Calculated properties

Q: What does DFT-HSE06 give for Pt₉MnZr₂ in #123?
A: The atomic volume is 16 A^3/atom.

Task: estimate the DFT-r2SCAN result for Mg2SeS in Pmc21.
Answer: atomic volume 24 A^3/atom

Task: estimate the DFT-r2SCAN result for CuPdRh₆ in #12 (C2/m ordering, 50% unlike pairs).
Answer: atomic volume 14 A^3/atom

Task: estimate the DFT-HSE06 result for PbRb₂Te₂ in #72 (+0.75% equibiaxial strain in (001)).
Answer: atomic volume 48 A^3/atom

Q: What does DFT-r2SCAN give for CaCu3PdZn2 in Fmm2 (-1.6% biaxial strain in the (001) plane)?
A: The atomic volume is 15 A^3/atom.

Q: What does r²SCAN+rVV10 give for MoHfSnS₆ in #156?
A: The atomic volume is 21 A^3/atom.

Task: estimate the OFR2 result for In₆N₄PAs in #156.
Answer: atomic volume 19 A^3/atom

Q: What does rVV10 give for C₈H₆S₂ in #14 (uniaxially strained by +1.5% along [001])?
A: The atomic volume is 11 A^3/atom.
Measurements on unstrained C8H6S2 (P21/c) find a volume of 11.85 Å³/atom (173 K, diffraction).